Simulation summary

At the DFT-PBE level, FeCoPtNi (space group Pmmm, #47) shows a net magnetic moment of 1.44 μB per atom. Experiment gives Fe0.25Co0.25Ni0.25Pt0.25 (alloy, Fm-3m) a saturation moment per atom of 1.464 μB (magnetization isotherm at 50 K).
At the DFT (r2SCAN) level, Co2Ni (space group Cm, #8) (+3% uniaxial strain along [001]) shows a net magnetic moment of 1.45 μB per atom.
According to rev-vdW-DF2, Co4B3 (space group C2/c, #15) has a net magnetic moment of 0.10 μB per atom.
At the DFT-PBE level, MgMnZnN3 (space group Cc, #9) (-1.2% biaxial strain in the (100) plane) shows a net magnetic moment of 0.33 μB per atom.